First-principles data

4H-silicon carbide
functional: evGW0@r2SCAN
calculated smallest direct gap: 4.575 eV
experiment: SiC (cubic, F-43m): smallest direct gap 6.0 eV (300 K)

Si2C3 (I-4m2, No. 119), under 2.5 GPa
functional: DFT (PBEsol)
calculated smallest direct gap: 1.423 eV

elpasolite cesium sodium yttrium chloride
functional: HSE12
calculated smallest direct gap: 7.039 eV

CdS (cadmium sulphide) (P42/mnm, No. 136)
functional: HSE06 hybrid DFT
calculated smallest direct gap: 2.008 eV
experiment: CdS (P63mc): band gap 2.58 eV (at 1.3 K)

K2NaH2F (Cm, No. 8), (001) biaxial strain, ε = -2.4%
functional: mBEEF
calculated smallest direct gap: 4.240 eV

YTlGeCl6 (P312), on the lattice of YTlGeBr6
functional: mBEEF
calculated smallest direct gap: 4.277 eV

BiRhCl6 (C2)
functional: HSE06+D3(BJ)
calculated smallest direct gap: 2.894 eV
directional harmonic mean hole mass ⟨1/mh*⟩⁻¹: 2.038 m_e

ordered In0.4Al0.6As0.6Sb0.4 (R3m, No. 160)
functional: HISS+SOC
calculated smallest direct gap: 0.283 eV

ordered GaAs0.5Sb0.5 (P3m1, No. 156)
functional: HSE06 hybrid DFT
calculated smallest direct gap: 0.196 eV
experiment: GaAs0.5Sb0.5 (alloy, F-43m): band gap 0.81 eV

ordered Hg0.25Zn0.75S0.5Te0.5 (R3m, No. 160)
functional: M05-2X
calculated smallest direct gap: 2.408 eV

HgZn4Te5 (I-4m2), at 6 GPa
functional: SCAN
calculated smallest direct gap: 1.189 eV

CaSr2As2 (P-3m1, No. 164)
functional: GW (G0W0 from r2SCAN)
calculated smallest direct gap: 1.473 eV